Calculated properties

| Compound | Space group | Case | Theory | Calculated bandgap energy [eV] | experiment |
|---|---|---|---|---|---|
| BaBi2O4 | C2/m, #12 | +2.4% biaxial strain parallel to (100), zero out-of-plane strain | PBEsol+D3(BJ) | 2.6 | - |
| AuKO2 | C2/m, #12 | - | GGA-PBEsol | 1.2 | - |
| Al2As5Ga2In | Cm, #8 | under biaxial strain of -1.2% in the (010) plane | HSE06 | 1.6 | - |
| TaTe2 | R3m | - | LDA | 0.0 | TaTe2 (C2/m): band gap 0 eV (metallic, no gap) |
| Ge8Pb3Si | P1, #1 | - | LDA | 0.0 | - |
| Fe2MnSi | Fm-3m, #225 | +2.4% shear, axes [110] and [001] | optB86b-vdW | 0.0 | - |
| Cl2HLa | P6_3/mmc, #194 | - | HSE06+D3(BJ) | 5.7 | - |
| AlO4V | Cmcm, #63 | - | HSE06 | 4.7 | - |
| HfSH2 | Pmn21 | on the lattice of HfSeH2 | HSE06 | 0.8 | - |
| Br3CaIK2 | Cm, #8 | - | PBEsol+D3(BJ) | 3.4 | - |
| Cl6Cs2IrNa | Fm-3m, #225 | uniaxial strain ε = +0.8% along [110] | GGA-PBEsol | 1.4 | - |
| TiVGe | I4/mmm | +0.5% uniaxial strain along [100] | LDA | 0.0 | - |